First-principles data

We ran DFT (PBEsol) on CsVBr3 (P63/mmc) (remark: not the ground state) and found that its largest spin moment on one atom is 2.472 μB. Experiment gives CsVBr3 (P63/mmc) an ordered moment of 1.8 μB (CsNiCl3 type, for V, extrapolated to 0 K, neutron diffraction).

We ran DFT (PBE) on Mn4Te3Se (R-3m) (+0.75% uniaxial strain along [0001]) and found that its largest spin moment on one atom is 4.417 μB.

When K2CuV2O7 (P-421m) is calculated with PBE+U, the largest spin moment on one atom is 0.570 μB.

We ran DFT (PBE) on Hf11VO24 (Pmm2) and found that its largest spin moment on one atom is 0.741 μB.

We ran rSCAN on CuAlCr4S8 (F-43m) and found that its largest spin moment on one atom is 2.788 μB. When it is measured, the ordered moment is 2.2 μB (for Cr, 2 K, powder neutron diffraction).

When Ca2GaVO6 (Fm-3m) is calculated with PBE+U, the largest spin moment on one atom is 0.000 μB.

We ran PBE0@PBE on Ba2LaRuO6 (R-3) (pressure: 10 GPa) and found that its largest spin moment on one atom is 1.987 μB. Experimentally, Ba2LaRuO6 (P-1) at ambient pressure has an ordered moment of 1.96 μB (powder, for Ru, neutron diffraction).

We ran DFT (PBEsol) on CdFeC2O6 (R-3) (constrained to the CaCdC2O6 lattice) and found that its largest spin moment on one atom is 3.518 μB.